| Crystal | Symmetry | Functional | Volume per atom [Å³/atom] | lab value |
|---|---|---|---|---|
| Rb2S6Tb3Tl | C2/m | DFT (PBEsol) | 26.1 | - |
| Ca4Se3 | R-3m | r2SCAN meta-GGA | 29.1 | - |
| AgS3ScSeTi | C2/m | PET-OMAD-S (machine-learned potential) | 20.5 | - |
| TaW3Mo | Fmm2 | r2SCAN meta-GGA | 16.2 | - |
| FrLuS2 | R-3m | r2SCAN meta-GGA | 28.6 | - |
| AgGaP2Se6 | C2 | HSE06+D3 | 24.2 | AgGaP2Se6 (P-31c): volume 23.44 Å³/atom (diffraction) |
| K2ScTe8Y | P422 | HSE06 hybrid DFT | 33.4 | - |
| AlCo2Ta | Fm-3m | DFT (PBEsol) | 12.8 | - |